Calculated properties

orthorhombic NiGe [Pnma] by DFT-PBEsol → N(E) within ~0.2 eV of E_F 0.297 states/eV per atom
rock-salt TiN [Fm-3m] by TPSS → N(E) within ~0.2 eV of E_F 0.396 states/eV per atom, average band velocity magnitude at E_F 7.482 10⁵ m/s
tetragonal ThSb2 [P4/nmm] by LAK → N(E) within ~0.2 eV of E_F 0.361 states/eV per atom
trigonal SnZnAu2O4 [P-3m1] by DFT-PBE → N(E) within ~0.2 eV of E_F 0.681 states/eV per atom
trigonal Al2SrSi2 [P-3m1] by rSCAN → N(E) within ~0.2 eV of E_F 0.090 states/eV per atom
orthorhombic W3TaN4 [Pmm2] by rSCAN → N(E) within ~0.2 eV of E_F 0.423 states/eV per atom
tetragonal VTi2Hf2N5 [I4/mmm], +1% biaxial strain in the (001) plane by DFT-PBEsol → N(E) within ~0.2 eV of E_F 0.497 states/eV per atom, strain energy per atom 4.187 meV per atom, half-trace of the in-plane stress tensor (compression negative) 6.651 GPa
A15 PbV3 [Pm-3n] by DFT-r2SCAN → N(E) within ~0.2 eV of E_F 1.138 states/eV per atom
monoclinic WCS [C2/m], at 5 GPa by rev-vdW-DF2 → N(E) within ~0.2 eV of E_F 0.387 states/eV per atom
trigonal TiTa2C3 [P-3m1], +3% uniaxial strain along [0001] by DFT-PBEsol → N(E) within ~0.2 eV of E_F 0.316 states/eV per atom, strain energy per atom 13.46 meV per atom, uniaxial tensile stress (negative in compression) 13.25 GPa
orthorhombic TiHf3N2 [Amm2], +2.4% uniaxial strain along [001] by DFT-PBEsol → N(E) within ~0.2 eV of E_F 0.444 states/eV per atom, strain energy per atom 7.918 meV per atom, uniaxial tensile stress (negative in compression) 7.443 GPa
rhombohedral WTaCSi [R3m] by DFT-PBEsol → N(E) within ~0.2 eV of E_F 0.722 states/eV per atom
monoclinic PtSnS2Se2 [C2/m] by DFT-PBE → N(E) within ~0.2 eV of E_F 0.054 states/eV per atom
B1 YS by DFT (LDA) → N(E) within ~0.2 eV of E_F 0.415 states/eV per atom, average band velocity magnitude at E_F 9.549 10⁵ m/s, polycrystalline shear modulus in the Voigt-Reuss-Hill approximation 52.07 GPa, Young's modulus E in the Hill approximation 135.6 GPa, c11 286.4 GPa, c12 27.84 GPa; vs experimental value: shear modulus 48.88 GPa (single crystal, isotropic average of ultrasonic single-crystal elastic constants), Young's modulus 125.5 GPa (single crystal, isotropic average of ultrasonic single-crystal elastic constants), C11 250 GPa, C12 20 GPa
Cu6SnSi [Pmm2], +2.4% uniaxial strain along [010] by DFT-PBEsol → N(E) within ~0.2 eV of E_F 0.242 states/eV per atom, strain energy per atom 1.757 meV per atom, uniaxial tensile stress (negative in compression) 1.822 GPa
trigonal SbAlNAs [P3m1] by DFT (LDA) (remark: doubtful) → N(E) within ~0.2 eV of E_F 0.120 states/eV per atom
HfSSe [R3m], on the lattice of MoSSe by PBE+D3(BJ) → N(E) within ~0.2 eV of E_F 0.618 states/eV per atom, average band velocity magnitude at E_F 3.080 10⁵ m/s
tetragonal FeCoMn2 [P4/mmm] by DFT (LDA) → N(E) within ~0.2 eV of E_F 1.127 states/eV per atom, average band velocity magnitude at E_F 2.203 10⁵ m/s, spin polarization around the Fermi energy 51.65 %, highest spin moment of any atom 1.899 Bohr magnetons
cubic GaOs3 [Fm-3m] by DFT (LDA) → N(E) within ~0.2 eV of E_F 1.025 states/eV per atom, average band velocity magnitude at E_F 2.867 10⁵ m/s
Ni4SiGe3 [Pm], -2% biaxial strain in the (001) plane by TPSS → N(E) within ~0.2 eV of E_F 0.329 states/eV per atom
tetragonal GaNiV2N [P4/mmm] by DFT-PBEsol → N(E) within ~0.2 eV of E_F 0.574 states/eV per atom
rhombohedral RuHgP2 [R3m], at 1.5 GPa by LAK → N(E) within ~0.2 eV of E_F 0.760 states/eV per atom, average band velocity magnitude at E_F 3.834 10⁵ m/s
D022 VNi3 [I4/mmm] by WC → N(E) within ~0.2 eV of E_F 0.660 states/eV per atom, average band velocity magnitude at E_F 2.738 10⁵ m/s
cubic EuMg [Pm-3m] by DFT-PBE (remark: doubtful) → N(E) within ~0.2 eV of E_F 1.630 states/eV per atom, spin polarization around the Fermi energy 56.67 %
hexagonal GaAuSc [P63mc], +1.6% biaxial strain in the (0001) plane by LAK → N(E) within ~0.2 eV of E_F 0.596 states/eV per atom
tetragonal NiCo2Ru3 [P4/mmm], on the lattice of Fe3Co2Ni by DFT-PBE → N(E) within ~0.2 eV of E_F 1.458 states/eV per atom, spin polarization around the Fermi energy -44.51 %, highest spin moment of any atom 1.336 Bohr magnetons
trigonal SiSn [P-3m1] by DFT (LDA) → N(E) within ~0.2 eV of E_F 0.280 states/eV per atom, polycrystalline shear modulus in the Voigt-Reuss-Hill approximation 21.58 GPa, Young's modulus E in the Hill approximation 57.59 GPa, c11 77.45 GPa, c12 48.10 GPa, c13 37.50 GPa
alpha-Sn [Fd-3m] by DFT-r2SCAN → N(E) within ~0.2 eV of E_F 0.029 states/eV per atom, polycrystalline shear modulus in the Voigt-Reuss-Hill approximation 25.14 GPa, Young's modulus E in the Hill approximation 63.25 GPa, c11 67.37 GPa, c12 31.63 GPa, c44 31.60 GPa; vs experimental value: C11 69 GPa (cubic, single crystal), C12 29 GPa (diamond), C44 36.2 GPa (inelastic neutron scattering); Sn (I41/amd): Young's modulus 49.9 GPa (cast); Sn (β, I41/amd): shear modulus 18.4 GPa (293 K)
orthorhombic RhRu7 [Amm2] by DFT-r2SCAN → N(E) within ~0.2 eV of E_F 0.825 states/eV per atom
tetragonal SnGe [I-4m2], at 6 GPa by PBEsol+SOC → N(E) within ~0.2 eV of E_F 0.391 states/eV per atom, average band velocity magnitude at E_F 13.19 10⁵ m/s
orthorhombic AlIn3Sb3As [Pmmm] by DFT (LDA) → N(E) within ~0.2 eV of E_F 0.517 states/eV per atom
wilkmanite (Ni3Se4), +4.5% biaxial strain in the (010) plane by DFT-PBE → N(E) within ~0.2 eV of E_F 0.660 states/eV per atom, strain energy per atom 23.47 meV per atom, half-trace of the in-plane stress tensor (compression negative) 4.489 GPa